Calculated properties

Compound & Symmetry & System & Theory & Volume [A^3/atom] & experiment \\
\hline
WTiO4 & Cmmm & +1.5% uniaxial strain along [100] & DFT (PBE) & 11.2 & - \\
MgZn3GeO6 & R3m & - & RPBE & 12.0 & - \\
B2 CuZn & - & - & DFT-LDA & 11.8 & volume 12.77 Å³/atom (diffraction) \\
Hf3ZrSe5Te3 & Pm & - & PET-MAD-S 1.6+D3(BJ) (machine-learned potential) & 27.1 & - \\
CdZnSc4O8 & F-43m & - & DFT (PBEsol) & 12.4 & - \\
calcium fluoride & Fm-3m & - & MS2 & 13.6 & volume 13.59 Å³/atom (298 K, diffraction) \\
HgZnSTe & R3m & - & Stillinger-Weber (force field) & 26.6 & - \\
10H-zinc sulfide & P6_3mc & - & PET-MAD-S 1.6+D3(BJ) (machine-learned potential) & 19.3 & volume 19.76 Å³/atom (10-layer polytype, diffraction) \\